We ran PET-MAD-S 1.6 (machine-learned potential) on BaAlGeH (space group #156) and found that its mean atomic volume is 21.5 Å3/atom. When BaAlGeH (P3m1) is measured, the volume is 21.32 Å³/atom (300 K, diffraction).

We ran SevenNet-l3i5 (machine-learned potential) on SnSrZr2O6 (space group P4/mmm) and found that its mean atomic volume is 14.8 Å3/atom.

When ZrBeSi (space group P63/mmc) is calculated with DFT (PBEsol), the mean atomic volume is 14.2 Å3/atom.

We ran MACE-MPA-0 (machine-learned potential) on Li$_{2}$CaSi (space group #221) and found that its mean atomic volume is 20.2 Å3/atom.

When ordered Mg$_{0.5}$Zn$_{0.5}$O (space group #8) (under uniaxial strain of -2.4% in the [010] direction) is calculated with DFT (PBEsol), the mean atomic volume is 11.8 Å3/atom.

When ordered Hg$_{0.25}$Zn$_{0.75}$S (space group #6) is calculated with r2SCAN meta-GGA, the mean atomic volume is 21.0 Å3/atom.

We ran PET-OMat-S+D3(BJ) (machine-learned potential) on ordered In$_{0.5}$Ga$_{0.5}$Se (space group #187) and found that its mean atomic volume is 26.9 Å3/atom.

When y-Y$_{2}$Si$_{2}$O$_{7}$ (under uniaxial strain of +2% in the [100] direction) is calculated with DFT (PBEsol), the mean atomic volume is 12.8 Å3/atom. In experiments on unstrained Y2Si2O7 (P21/m), the volume is 12.79 Å³/atom (diffraction).

We ran DFT (PBEsol) on Rb$_{2}$MnTe$_{2}$ (space group #72) (at 8 gigapascals) and found that its mean atomic volume is 30.0 Å3/atom. In the lab, Rb2MnTe2 (Ibam) at ambient pressure shows a volume of 39.08 Å³/atom (diffraction).

When CsCl-type TiPt (at 9 gigapascals) is calculated with r2SCAN meta-GGA, the mean atomic volume is 15.2 Å3/atom. As measured, TiPt (Pm-3m) at ambient pressure has a volume of 16.26 Å³/atom (diffraction).

We ran DFT (PBEsol) on ordered Hf$_{0.2}$Zr$_{0.4}$Ti$_{0.4}$N (space group #166) (under uniaxial strain of -2% in the [0001] direction) and found that its mean atomic volume is 10.6 Å3/atom.

We ran SCAN on ordered Hf$_{0.5}$Zr$_{0.5}$N (space group #123) and found that its mean atomic volume is 11.7 Å3/atom.